Calculated properties

vdW-DF-cx run on chalcopyrite ZnGeP₂ finished: unit-cell edge length a = 5.441 angstrom, lattice constant c = 10.725 angstrom [experiment: a = 5.465, c = 10.771 Å (chalcopyrite)]
B3LYP run on beryllium aluminum oxide BeAl₂O₄ (Pnma, orthorhombic) finished: high-frequency dielectric constant = 2.93
revPBE run on pyrite-type MnSe2 (Pa-3) finished: Mn spin moment = 4.15 μ_B [experiment: ordered moment 5 μB (cubic, for Mn, 4.2 K)]
LAK run on CsLu7Se11 (Cmce), on the r2SCAN+rVV10 structure finished: computed band gap E_g = 2.01 eV
DFT-HSE06 run on ZrSiS (P4/nmm) finished: unit-cell edge length a = 3.544 angstrom, lattice constant c = 8.037 angstrom [experiment: a = 3.544, c = 8.055 Å (tetragonal layered, powder XRD)]
LAK run on FeSi-type OsSi (P2₁3, cubic) finished: unit-cell edge length a = 4.777 angstrom [experiment: a = 4.729 Å (cubic FeSi type, 300 K)]
RPBE run on Na₂ZnGe₂Se₆ (I4/mcm, tetragonal) finished: unit-cell edge length a = 8.236 angstrom, lattice constant c = 19.384 angstrom [experiment: a = 7.757, c = 18.734 Å (293 K, diffraction)]
DFT-PBEsol run on cubic V₃Si finished: heat of formation = -0.51 eV/atom [experiment: formation enthalpy -150.7 kJ/mol (cubic)]
PBE0 run on FeOCl (Pmmn, orthorhombic) finished: computed E_g (direct) = 4.13 eV
optB88-vdW run on CaB4O7 (P21/c) finished: unit-cell edge length a = 7.798 angstrom, cell parameter along the b axis = 9.907 angstrom, lattice constant c = 14.446 angstrom, angle β between lattice vectors a and c = 121.59 degrees
revPBE run on monoclinic WO₃ (P2₁/c, monoclinic) finished: computed E_g (direct) = 1.45 eV [experiment: smallest direct gap 3.5 eV (direct optical gap, photoelectrochemical)]
DFT-r2SCAN run on AgBiP2S6 (P-1) (remark: it relaxed far from the starting structure) finished: cohesive energy (E_c) = 3.31 eV/atom